EuIr2 (Fd-3m): calculated and measured properties

Lattice constant a. Calculations give 7.55 Å with DFT (PBEsol). Experiment gives 7.566 Å (C15 Laves phase (Cu2Mg type)) and 7.565 Å (X-ray diffraction).

Band gap. Calculations give 0.00 eV with WC, 0.00 eV with HSE06 hybrid DFT, 0.00 eV with DFT (PBE), 0.00 eV with r2SCAN meta-GGA, 0.00 eV with mBEEF and 0.00 eV with DFT (PBEsol). Measurements give 0 eV (a metal, no gap).